Within MACE-MPA-0 (machine-learned potential), ordered Hg₀.₇₅Zn₀.₂₅Se₀.₇₅Te₀.₂₅ (Pmm2, #25) is found to have a volume of 30.7 Å3/atom. Within rVV10, Hf₅ZrS₃ (R3, #146) is found to have a ΔH_f of -1.05 eV atom⁻¹. MoPt3 (Pm-3m) (-1.5% biaxial strain in the (001) plane) was studied in HSE06, where its average DOS within approximately ±0.2 eV of the Fermi level equals 0.519 states/eV per atom, its degree of spin polarisation around E_F equals 73.15 % and its largest local spin magnetic moment μ_spin equals 1.870 μ_B. Within r²SCAN, Ca₂Ir₃As₄ (P4mm, #99) is found to have a lattice constant a of 4.155 angstrom, a lattice constant c of 9.952 angstrom, a calculated density of 9.246 g/cm^3, a ⟨d_NN⟩ of 2.593 angstrom, a minimum distance from As to its nearest neighbors of 2.382 angstrom and a longest As bond length in the first coordination shell of 2.528 angstrom. CrVZrN₃ (P3m1, #156) was studied in LDA (remark: without LO-TO splitting), where its top zone-centre optical mode equals 618 cm⁻¹. Within MACE-MPA-0 (machine-learned potential), MnFe₂MgN (P4/mmm, #123) is found to have an elastic tensor component C44 of 60.06 GPa, a polycrystalline Poisson's ratio ν (Hill average) of 0.265, a longitudinal wave speed c_L in a polycrystal of 6.246 km s⁻¹, a polycrystalline transverse sound velocity of 3.533 km s⁻¹ and a Debye temperature Θ_D from the average sound velocity of 518.1 K. Ti₂N₂Se (P6₃/mmc, #194) was studied in PBEsol (remark: without LO-TO splitting), where its top zone-centre optical mode equals 590 cm⁻¹. Within MACE-MPA-0 (machine-learned potential), quaternary Heusler CrFeCoGe (F-43m, #216) (biaxial ε_∥ = -0.8%, (001) plane) is found to have an E_strain of 0.333 meV per atom and a mean in-plane stress σ_∥ (positive = tensile) of -0.486 GPa. Hf₂TiMoN₂ (Amm2, #38) was studied in r²SCAN, where its ΔH_f equals -1.15 eV atom⁻¹. Within PBEsol, ordered In₀.₈Ga₀.₂N (I-4, #82) (biaxial ε_∥ = +1.2%, (001) plane) is found to have an E_strain of 1.886 meV per atom and a mean in-plane stress σ_∥ (positive = tensile) of 1.729 GPa. Ta₃Nb₄Co₆ (R-3m, #166) (biaxial ε_∥ = -0.75%, (0001) plane) was studied in MACE-MPA-0 (machine-learned potential), where its E_strain equals 1.980 meV per atom and its mean in-plane stress σ_∥ (positive = tensile) equals -2.946 GPa. Experimentally, Fe (Im-3m) has a saturation moment per atom of 2.22 μB (magnetization). Within AM05, bcc Fe (Im-3m, #229) (spin spiral, turn angle 120°) is found to have a net magnetic moment μ of 0.00 μB/atom. Within HISS, C₆FI₂N₃O₆ (C2, #5) (at p = 2 GPa) is found to have a calculated direct band gap of 3.161 eV. ordered Hg₀.₆Zn₀.₄Se (Cm, #8) was studied in HSE06, where its calculated direct band gap equals 0.646 eV. Within PBEsol, AgScS₂O₈ (C2/m, #12) is found to have a median of the optical transition energies of 9.830 eV. CaNiSi₂ (P6₃/mmc, #194) (ε_[0001] = -1%, uniaxial) was studied in r²SCAN, where its mean ε_trans equals 0.118 %. MnNi₂Al (Cmmm, #65) (at the lattice parameters of MnPt₂Al) was studied in HSE06, where its average DOS within approximately ±0.2 eV of the Fermi level equals 0.307 states/eV per atom, its degree of spin polarisation around E_F equals -21.31 % and its largest local spin magnetic moment μ_spin equals 4.291 μ_B. Ni₂MnFe (Pmmm, #47) was studied in HSE06, where its calculated band gap E_g equals 0.00 eV. Within DD-r²SCANH, SrZrTeO6 (P312) (at 9 GPa) is found to have a calculated direct band gap of 6.102 eV and a median of the optical transition energies of 12.95 eV. Al₆O (R-3m, #166) was studied in LDA (remark: doubtful: it includes the strain energy of another functional's geometry), where its ΔH_f equals -0.48 eV atom⁻¹. ScMo₂AlIn₃ (Cmmm, #65) (Cmmm ordering, 50% unlike pairs) was studied in PET-OMat-S (machine-learned potential), where its polycrystalline transverse sound velocity equals 2.888 km s⁻¹ and its Debye temperature Θ_D from the average sound velocity equals 355.8 K. Within LDA, LiHg₂TlO₄ (I-42m, #121) is found to have a volume of 14.9 Å3/atom. Within PBEsol+SOC, CsNiIrCl₆ (P312, #149) is found to have a net magnetic moment μ of 0.22 μB/atom. SrLaPt₂P₂ (P-3m1, #164) was studied in MS-PBEl, where its average DOS within approximately ±0.2 eV of the Fermi level equals 0.217 states/eV per atom. La₃Au₂ (R-3c, #167) was studied in WC (remark: doubtful: it includes the strain energy of another functional's geometry), where its ΔH_f equals -0.48 eV atom⁻¹. MoCoNi₂Si₅ (Imm2, #44) was studied in RPA@r²SCAN, where its ΔH_f equals -0.19 eV atom⁻¹. Ta₈W (I4/mmm, #139) was studied in EAM (force field) (remark: without LO-TO splitting), where its top zone-centre optical mode equals 160 cm⁻¹. Within LDA, La₄ZnPdN₄ (Cmmm, #65) (remark: doubtful: it includes the strain energy of another functional's geometry) is found to have a ΔH_f of -1.30 eV atom⁻¹. Experiment gives unstrained TaB2 (P6/mmm) a volume of 8.93 Å³/atom (diffraction). AlB2-type TaB₂ (ε_[11-20] = +3.6%, uniaxial) was studied in r²SCAN, where its volume equals 9.3 Å3/atom. ordered Mg₀.₅Hg₀.₂₅Zn₀.₂₅S (P3m1, #156) was studied in PBEsol, where its lowest zone-center optical phonon frequency (negative if imaginary) equals 29.45 cm⁻¹. K₃CeSb₂S₈ (P2₁/c, #14) was studied in HSE06, where its calculated band gap E_g equals 2.72 eV. Pb₂SnTi₃O₉ (P4/mmm, #123) (at p = 4 GPa) was studied in PBEsol, where its hole effective mass (harmonic mean over directions) equals 0.413 m_0.